Computed values

r2SCAN gives stannite Cu<sub>2</sub>CoGeSe<sub>4</sub> a lattice parameter along the a axis of 5.541 Å, a lattice parameter c of 11.10 Å, a D<sub>calc</sub> of 5.598 g/cm3 and an average nearest-neighbour interatomic distance of 2.393 Å. Experimentally, it has a density of 5.57 g/cm³ (tetragonal, X-ray density).
HSE06 gives wurtz-stannite Cu<sub>2</sub>CdSiSe<sub>4</sub> a lattice parameter along the a axis of 8.044 Å, a unit cell dimension b of 6.865 Å, a lattice parameter c of 6.597 Å, a D<sub>calc</sub> of 5.319 g/cm3, an average nearest-neighbour interatomic distance of 2.370 Å and a smallest first-neighbour distance of selenium of 2.289 Å.
r2SCAN predicts that intermetallic Zr<sub>3</sub>CoNi<sub>2</sub>Al<sub>3</sub> (P-62m, no. 189) has a lattice parameter along the a axis of 6.822 Å, a lattice parameter c of 3.521 Å, a D<sub>calc</sub> of 6.214 g/cm3 and an average nearest-neighbour interatomic distance of 2.569 Å.
r2SCAN gives the tantalum tungsten molybdenum silicide TaWMoSi<sub>6</sub> (Fmm2, no. 42) a lattice parameter along the a axis of 4.568 Å, a unit cell dimension b of 7.912 Å, a lattice parameter c of 13.70 Å, a D<sub>calc</sub> of 8.444 g/cm3 and an average nearest-neighbour interatomic distance of 2.617 Å.
rVV10 predicts that V2O5 (P-1) (-2% uniaxial strain along [100]) (remark: doubtful) has a lattice parameter along the a axis of 4.197 Å, a lattice parameter c of 6.743 Å, an average nearest-neighbour interatomic distance of 1.687 Å and a smallest first-neighbour distance of oxygen of 1.602 Å.
r2SCAN gives the sodium oxide NaO<sub>3</sub> (P2<sub>1</sub>, no. 4) (-1% [001] uniaxial strain) a lattice parameter along the a axis of 4.358 Å, a unit cell dimension b of 4.118 Å, a lattice parameter c of 6.075 Å, a D<sub>calc</sub> of 2.271 g/cm3, an average nearest-neighbour interatomic distance of 1.598 Å and a smallest first-neighbour distance of oxygen of 1.340 Å.
r²SCAN+D3(BJ) gives the zirconium tin selenide ZrSnSe<sub>4</sub> (P-1, no. 2) a lattice parameter along the a axis of 3.793 Å, a unit cell dimension b of 6.683 Å, a lattice parameter c of 7.212 Å, a D<sub>calc</sub> of 5.566 g/cm3, an average nearest-neighbour interatomic distance of 2.690 Å and an average distance between Zr and its 6 nearest neighbours of 2.704 Å.
r²SCAN+D3(BJ) gives the titanium fluoride TiF (R-3m, no. 166) (at p = 6 GPa) a lattice parameter along the a axis of 2.909 Å, a lattice parameter c of 19.69 Å, a D<sub>calc</sub> of 4.617 g/cm3, an average nearest-neighbour interatomic distance of 2.072 Å, a smallest first-neighbour distance of fluorine of 2.072 Å and a largest F–ligand distance in the first coordination shell of 2.072 Å.
r2SCAN predicts that the francium copper titanium telluride Fr<sub>2</sub>Cu<sub>2</sub>TiTe<sub>4</sub> (C222, no. 21) has a lattice parameter along the a axis of 6.229 Å, a unit cell dimension b of 15.72 Å, a lattice parameter c of 6.229 Å, a D<sub>calc</sub> of 6.161 g/cm3, an average nearest-neighbour interatomic distance of 2.923 Å and an average distance between Cu and its 4 nearest neighbours of 2.636 Å.
r2SCAN gives chalcopyrite ZnGeAs<sub>2</sub> (under biaxial strain of +2.4% in the (110) plane) a lattice parameter along the a axis of 5.709 Å, a lattice parameter c of 11.47 Å, a D<sub>calc</sub> of 5.117 g/cm3, an average nearest-neighbour interatomic distance of 2.460 Å, a smallest first-neighbour distance of germanium of 2.459 Å and a largest Ge–ligand distance in the first coordination shell of 2.484 Å. When unstrained ZnGeAs2 (chalcopyrite, I-42d) is measured, a = 5.672, c = 11.153 Å (298 K) and the density is 5.32 g/cm³.
HSE06 predicts that hexagonal CrSi<sub>2</sub> (+4.5% [11-20] uniaxial strain) has a lattice parameter along the a axis of 4.390 Å, a lattice parameter c of 6.218 Å, a D<sub>calc</sub> of 5.076 g/cm3, an average nearest-neighbour interatomic distance of 2.427 Å, a smallest first-neighbour distance of silicon of 2.413 Å and a largest Si–ligand distance in the first coordination shell of 2.608 Å. Experiment gives unstrained CrSi2 (P6222) a density of 4.9 g/cm³. Experiment gives unstrained CrSi2 (hexagonal, P6222) a = 4.428, c = 6.363 Å.
r2SCAN gives BaTeS<sub>2</sub> (P4mm, no. 99) a lattice parameter along the a axis of 5.192 Å, a lattice parameter c of 4.239 Å, a D<sub>calc</sub> of 4.781 g/cm3, an average nearest-neighbour interatomic distance of 2.822 Å and an average distance between S and its 2 nearest neighbours of 2.657 Å.
r2SCAN gives intermetallic Zr<sub>5</sub>Mo (C2/m, no. 12) (under biaxial strain of -1.2% in the (001) plane) a lattice parameter along the a axis of 10.97 Å, a unit cell dimension b of 3.372 Å, a lattice parameter c of 7.433 Å, a D<sub>calc</sub> of 7.089 g/cm3, an average nearest-neighbour interatomic distance of 2.875 Å and a smallest first-neighbour distance of zirconium of 2.766 Å.
r2SCAN gives intermetallic VAu (P4/nmm, no. 129) (at p = 16 GPa) a lattice parameter along the a axis of 3.120 Å, a lattice parameter c of 5.906 Å, a D<sub>calc</sub> of 14.32 g/cm3, an average nearest-neighbour interatomic distance of 2.607 Å, a smallest first-neighbour distance of vanadium of 2.570 Å and a largest V–ligand distance in the first coordination shell of 2.776 Å.
r2SCAN predicts that intermetallic BaIn<sub>2</sub>Ga<sub>2</sub> (I4/mmm, no. 139) has a lattice parameter along the a axis of 4.788 Å, a lattice parameter c of 11.30 Å, a D<sub>calc</sub> of 6.494 g/cm3, an average nearest-neighbour interatomic distance of 2.882 Å, a smallest first-neighbour distance of barium of 3.616 Å and a largest Ba–ligand distance in the first coordination shell of 3.703 Å.
r2SCAN predicts that intermetallic TiCuAl (Imma, no. 74) has a lattice parameter along the a axis of 4.949 Å, a unit cell dimension b of 5.079 Å, a lattice parameter c of 6.909 Å, a D<sub>calc</sub> of 5.293 g/cm3 and an average nearest-neighbour interatomic distance of 2.607 Å.
r2SCAN gives Al<sub>8</sub>P<sub>4</sub>As<sub>3</sub>Sb (P3m1, no. 156) (-2.25% [11-20] uniaxial strain) a lattice parameter along the a axis of 3.975 Å, a lattice parameter c of 26.29 Å, a D<sub>calc</sub> of 3.217 g/cm3, an average nearest-neighbour interatomic distance of 2.405 Å, a smallest first-neighbour distance of antimony of 2.546 Å and a largest Sb–ligand distance in the first coordination shell of 2.650 Å.
PBEsol gives MgLa2 (I4/mmm) a lattice parameter along the a axis of 3.914 Å, a lattice parameter c of 12.27 Å, a D<sub>calc</sub> of 5.338 g/cm3 and an average nearest-neighbour interatomic distance of 3.371 Å.
r2SCAN predicts that the platinum cobalt oxide PtCoO<sub>2</sub> (R-3m, no. 166) (at p = 5 GPa) has a lattice parameter along the a axis of 2.803 Å, a lattice parameter c of 17.79 Å, a D<sub>calc</sub> of 11.77 g/cm3, an average nearest-neighbour interatomic distance of 1.914 Å, a smallest first-neighbour distance of cobalt of 1.887 Å and a largest Co–ligand distance in the first coordination shell of 1.887 Å. In the lab, PtCoO2 (delafossite, R-3m) at ambient pressure shows a = 2.823, c = 17.808 Å (hexagonal setting, powder XRD).
r2SCAN gives gamma-MoC a lattice parameter along the a axis of 2.911 Å, a lattice parameter c of 2.818 Å, a D<sub>calc</sub> of 8.669 g/cm3, an average nearest-neighbour interatomic distance of 2.193 Å, a smallest first-neighbour distance of carbon of 2.193 Å and a largest C–ligand distance in the first coordination shell of 2.193 Å. Experimentally, MoC (P-6m2) has a = 2.9, c = 2.82 Å (γ, WC type, phase in sintered diamond-Mo composite, X-ray diffraction) and a density of 8.65 g/cm³ (γ, hexagonal).
r2SCAN predicts that B<sub>2</sub>O<sub>3</sub>-II has a lattice parameter along the a axis of 7.809 Å, a unit cell dimension b of 4.618 Å, a lattice parameter c of 4.132 Å, a D<sub>calc</sub> of 3.103 g/cm3 and an average nearest-neighbour interatomic distance of 1.424 Å. As measured, it has a = 7.803 Å (XRD, on the paper's own axes) and a density of 3.11 g/cm³ (B2O3-II).
r2SCAN predicts that post-perovskite MgGeO<sub>3</sub> (+2.25% [010] uniaxial strain) has a lattice parameter along the a axis of 2.806 Å, a unit cell dimension b of 9.552 Å, a lattice parameter c of 6.896 Å, a D<sub>calc</sub> of 5.208 g/cm3, an average nearest-neighbour interatomic distance of 1.934 Å and a smallest first-neighbour distance of oxygen of 1.898 Å. In the lab, unstrained MgGeO3 (ilmenite, R-3) shows a density of 4.97 g/cm³.
r2SCAN predicts that intermetallic RhPt<sub>2</sub>Zn<sub>4</sub> (I4/mmm, no. 139) has a lattice parameter along the a axis of 5.783 Å, a lattice parameter c of 6.379 Å, a D<sub>calc</sub> of 11.75 g/cm3 and an average nearest-neighbour interatomic distance of 2.593 Å.
PBEsol predicts that Ag<sub>2</sub>HPS<sub>4</sub> (P1, no. 1) has a lattice parameter along the a axis of 5.393 Å, a unit cell dimension b of 5.469 Å, a lattice parameter c of 6.282 Å, a D<sub>calc</sub> of 4.150 g/cm3 and an average nearest-neighbour interatomic distance of 1.982 Å.